Calculated properties

Mo2Sn3Sb (Fmm2, no. 42) was studied in HISS, where its calculated Eg equals 0.00 eV. ZrCoZn (Imma, no. 74) was studied in PBEsol+SOC, where its calculated Eg equals 0.00 eV. In2GaAlSb3As (P1, no. 1) was studied in HSE06, where its calculated Eg equals 0.78 eV. Within GW (G0W0@r2SCAN), Ga2AlN3 (I-4m2, no. 119) (at 5 GPa) is found to have a calculated Eg of 4.25 eV. Experimentally, Ga2AlN3 (alloy, P63mc) has a band gap of 4.09 eV (film, photoluminescence peak). Within HSEsol, TiZrBi (I4/mmm) is found to have a calculated Eg of 0.00 eV. Within TASK, AlSCl (P3m1, no. 156) (+1.5% uniaxial strain along [1-100], other dimensions held) is found to have a calculated Eg of 5.20 eV. Within HISS+SOC, Sr2AlO3H (I4mm) is found to have a calculated Eg of 6.01 eV. AlBP2 (P3m1, no. 156) (at 2.5 GPa) was studied in LC-ωPBE (remark: doubtful: the step to a band edge, which was taken from another method's bands, may not hold here), where its calculated Eg equals 5.60 eV. Zn4SSe2Te (I-42m) was studied in r2SCAN0+SOC, where its calculated Eg equals 3.25 eV. In4Se3S (R3m, no. 160) (at 1.5 GPa) was studied in HSE06+D3(BJ), where its calculated Eg equals 1.30 eV. Within HSE06, K2SnGeBr6 (R3, no. 146) (on the lattice of Ag2SnGeBr6) is found to have a calculated Eg of 0.77 eV. Within HSE06, Al4P3As (I-42m, no. 121) (+2.4% uniaxial strain along [001]) is found to have a calculated Eg of 2.01 eV. La2SbO2 (I4/mmm, no. 139) was studied in LDA+U, where its calculated Eg equals 0.00 eV. In the lab, La2SbO2 (anti-ThCr2Si2 type tetragonal, I4/mmm) shows a band gap of 0.17 eV (film, optical absorption). Within r²SCAN, RbFeSe2 (C2/c, no. 15) (+1.6% biaxial strain in the (010) plane, other dimensions held) is found to have a calculated Eg of 1.14 eV. In2GaPSb2 (P3m1, no. 156) was studied in HSE06, where its calculated Eg equals 0.00 eV. Ba3BSbO3 (P63/mmc, no. 194) was studied in PBEsol, where its calculated Eg equals 1.50 eV.